First-principles data

MgNiZn (Imma), at 12 GPa / GGA-PBEsol / volume: 12.8 Å³/atom
ordered Sn$_{0.25}$Si$_{0.75}$ (P3m1) / GGA-PBEsol / volume: 23.1 Å³/atom
W$_2$Ta intermetallic (Fmmm) / EAM (force field) / volume: 16.4 Å³/atom
Ti6FeTeS (P-6) / PET-OMat-S (machine-learned potential) / volume: 16.0 Å³/atom
Cs$_2$InBiF$_6$ (cesium indium bismuth fluoride) (Fm-3m) / MACE-MPA-0 (machine-learned potential) / volume: 24.2 Å³/atom
SrRuO$_3$ (strontium ruthenium oxide) (Cmcm) / MACE-MPA-0 (machine-learned potential) / volume: 12.5 Å³/atom; vs experiment: SrRuO3 (Pnma): volume 12.08 Å³/atom (diffraction)
MgZn3O4 (Amm2), -1% uniaxial strain along [010] / WC / volume: 12.3 Å³/atom
FeCoNi intermetallic (I4mm), at 4 GPa / MACE-MPA-0 (machine-learned potential) / volume: 11.0 Å³/atom
ordered Sn$_{0.25}$Ge$_{0.5}$Si$_{0.25}$O$_2$ (C2/m), +0.5% biaxial strain parallel to (001) / MS2 / volume: 9.7 Å³/atom
FeCoMn2 (Fm-3m) / MACE-MPA-0 (machine-learned potential) / volume: 11.7 Å³/atom
rhombohedral BiAlO3 (R3c) / GGA-PBE / volume: 11.5 Å³/atom
Mg2Cd2Te3Se (C2), -1% biaxial strain in the (001) plane / PET-MAD-S 1.6 (machine-learned potential) / volume: 32.3 Å³/atom
W$_2$MoPd$_3$Si$_3$ (tungsten molybdenum palladium silicide) (I4mm) / GGA-PBEsol / volume: 14.2 Å³/atom
Pt$_3$Zn$_3$Ge$_2$ (platinum zinc germanide) (Pm), -0.8% biaxial strain parallel to (001) / GGA-PBEsol / volume: 15.6 Å³/atom
CoSi (cobalt silicide) (P4/mmm) / PET-OMat-S (machine-learned potential) / volume: 10.8 Å³/atom
PbSnC2 (P3m1) / r2SCAN meta-GGA / volume: 17.3 Å³/atom
rocksalt TiN / DFT-LDA / volume: 9.1 Å³/atom; vs experiment: volume 9.51 Å³/atom (diffraction)
MnFeTe$_2$ (manganese iron telluride) (P-3m1) / PET-OMat-S (machine-learned potential) / volume: 19.4 Å³/atom
MoTe$_2$ (molybdenum telluride) (P2$_1$/m) / PBE+D3(BJ) / volume: 24.2 Å³/atom; vs experiment: MoTe2 (P63/mmc): volume 24.96 Å³/atom (diffraction)
B2 ZrRu (Pm-3m), at 2 GPa / PET-OMat-S (machine-learned potential) / volume: 17.3 Å³/atom; vs experiment: ZrRu (Pm-3m) at ambient pressure: volume 17.21 Å³/atom (diffraction)
EuPd$_2$Ge$_2$ (europium palladium germanide) (P4/nmm), -1.5% biaxial strain parallel to (110) / GGA-PBE / volume: 19.4 Å³/atom
ordered Sc$_{0.5}$In$_{0.5}$N (P4/mmm) / MACE-MPA-0+D3(BJ) (machine-learned potential) / volume: 12.0 Å³/atom
Pt3Ni3P2 (P-4m2) / vdW-DF-C09 / volume: 12.8 Å³/atom
HgZn$_2$S$_3$ (mercury zinc sulfide) (P3m1), -1% biaxial strain parallel to (0001) / Stillinger-Weber (force field) / volume: 21.3 Å³/atom
Cd$_2$B$_2$O$_5$ (P-1), +1% biaxial strain parallel to (010) / PET-OMAD-S (machine-learned potential) / volume: 11.8 Å³/atom; vs experiment: unstrained Cd2B2O5 (P-1): volume 11.68 Å³/atom (293 K, diffraction)
SnSeTe (P6$_3$mc) / rev-vdW-DF2 / volume: 28.2 Å³/atom
Pd2Si (Pnnm), at 10 GPa / GGA-PBEsol (remark: doubtful: it relaxed to a cell whose proportions differ from the given one's by over 8%) / volume: 13.6 Å³/atom; vs experiment: Pd2Si (P-62m) at ambient pressure: volume 13.94 Å³/atom (diffraction)
Mg$_4$HfN$_4$ (magnesium hafnium nitride) (P-43m) / r²SCAN+rVV10 / volume: 12.9 Å³/atom
NbHfO₄ (Pmn2₁, orthorhombic) / GGA-PBE / volume: 12.5 Å³/atom
WNbAs₂P₂ (Cm, monoclinic) / GGA-PBEsol / volume: 16.2 Å³/atom
KBiS2 (R-3m) / MACE-MPA-0 (machine-learned potential) / volume: 27.9 Å³/atom; vs experiment: volume 27.18 Å³/atom (293 K, diffraction)
Ce$_3$HfO$_8$ (cerium hafnium oxide) (P4/mmm) / PBE+U / volume: 13.1 Å³/atom